compound & space group & system & method & remark & volume [Å³/atom] & expt. \\
\hline
Hf2InC MAX phase & P63/mmc & at 16 GPa & r2SCAN meta-GGA & - & 16 & - \\
rhombohedral Be₃HgS₃Se & R3m & under uniaxial strain of +1% in the [11-20] direction & PET-MAD-S 1.6+D3(BJ) (machine-learned potential) & - & 17 & - \\
tetragonal Ca₂NaSbO & P4/mmm & - & HSE06 hybrid DFT & - & 21 & - \\
cubic Ru₆Nb₂B & Fm-3m & - & HSE12 & - & 13 & - \\
Y3PdAg2 & P-3m1 & - & r2SCAN+SOC & - & 23 & - \\
trigonal TiSn₂S₂Se₄ & P-3m1 & - & MACE-MPA-0+D3(BJ) (machine-learned potential) & - & 23 & - \\
tetragonal In₂AgAsS₂ & I-4m2 & at 4 GPa & SOGGA11 & - & 26 & - \\
Y2PdAg & P4/mmm & -1% biaxial strain in the (110) plane & optB88-vdW & - & 23 & - \\
cubic WBaF₆ & Fm-3m & under uniaxial strain of -1% in the [001] direction & vdW-DF3-opt1 & - & 23 & - \\
tetragonal dilithium peroxide & P4₂/mnm & -2% isotropic strain within the (001) plane & DFT (PBEsol) & - & 9 & unstrained LiO (P63/mmc): volume 8.47 Å³/atom (diffraction) \\
tetragonal InGaSrS₄ & P4/nbm & - & r2SCAN0 & - & 25 & - \\
LiCuGa2Se3S & Cm & - & HSE06 hybrid DFT & - & 22 & - \\
cubic RhIrMnHf & F-43m & - & PET-OMat-S (machine-learned potential) & - & 16 & - \\
orthorhombic Cs₂SeS₂ & Cmc2₁ & - & r2SCAN meta-GGA & - & 36 & - \\
cubic ordered Mg₀.₂₅Zn₀.₇₅S & P-43m & - & OFR2 & - & 20 & - \\
orthorhombic Pb₃HfO₈ & Immm & - & PET-MAD-S 1.6 (machine-learned potential) & - & 14 & - \\
rhombohedral SnSc₂MgO₆ & R3 & at 12 GPa & SCAN+rVV10 & - & 11 & - \\
orthorhombic Al₄CuPdLa₂ & Amm2 & - & DFT (PBEsol) & - & 20 & - \\
monoclinic Ga₂S₂Te & Cc & - & PET-MAD-S 1.6 (machine-learned potential) & - & 26 & - \\
Y6AlSnC2 & Fm-3m & - & HSE06 hybrid DFT & - & 23 & - \\
tetragonal LiYO2 & I41/amd & - & MACE-MPA-0+D3(BJ) (machine-learned potential) & doubtful: it relaxed to a cell whose proportions differ from the given one's by over 8% & 12 & LiYO2 (P21/c): volume 12.87 Å³/atom (diffraction) \\
rhombohedral PbSn₂Pt₃ & R32 & - & HSE06 hybrid DFT & - & 21 & - \\
monoclinic HfScGe₄ & Pm & - & r2SCAN+SOC & - & 18 & - \\
Cd5HgS6 & P31m & - & DFT (PBEsol) & - & 25 & - \\